Computed values

tetragonal Pt5NiPdSi2 (I-4m2), +1% (001) biaxial strain by r²SCAN => average volume per atom 16 Å^3/atom
MnIn2 (P4/mmm) by r²SCAN => average nearest-neighbor distance 2.817 angstrom, cell parameter a 4.759 angstrom, c lattice constant 3.014 angstrom, In-site bond length averaged over the 6 nearest neighbours 2.882 angstrom
tetragonal MnFe4Co4Ni (P4mm), [110] axis strained uniaxially by -1.5% by GAM => calculated electronic band gap 0.0 eV
orthorhombic V3C (Cmcm) by PBEsol (remark: doubtful: two programs disagree under PBEsol) => 589 nm reflectivity 51.74 %, optical constant n at 589 nm 3.830, Im(ñ) at 589 nm 2.901, Im(ñ) at 193 nm 2.455
tetragonal Ba4SnBr10 (I4/m) by HSE06 => average volume per atom 37 Å^3/atom
trigonal TaZr2S2Se4 (P3m1) by rev-vdW-DF2 => average volume per atom 24 Å^3/atom
Ti2FeIr2PdAl2 (P-4m2) by PBEsol => bulk modulus B0 217 GPa
tetragonal MnNi6Al (P4/mmm) by SevenNet-l3i5 (machine-learned potential) => average volume per atom 11 Å^3/atom
monoclinic C5FeO5 (C2/c), +1% (001) biaxial strain by r2SCAN+D3(BJ) (remark: doubtful) => reciprocal of the direction-averaged inverse hole effective mass 6.702 m_0
orthorhombic Al2TaPO8 (Cmmm), external pressure of 6 GPa by HSE06 => average volume per atom 9 Å^3/atom
rhombohedral LaF2I (R-3m), +1.5% (0001) biaxial strain by EV93 => calculated electronic band gap 2.9 eV
21H-SiC (P3m1) by r²SCAN => lowest optical-branch frequency at the BZ center (negative for an imaginary mode) 46.08 cm⁻¹, ⟨ε∞⟩ 6.597, n∞ (orientational average) 2.568, linear birefringence (e-ray index minus o-ray index) 0.034 [experiment: SiC (3C, F-43m): electronic permittivity 6.52; SiC (6-layer polytype, P63mc): size of the birefringence 0.043 (at 589 nm, Thibault's sodium-light value); SiC (phase not stated): refractive index 2.66 (at 632.8 nm)]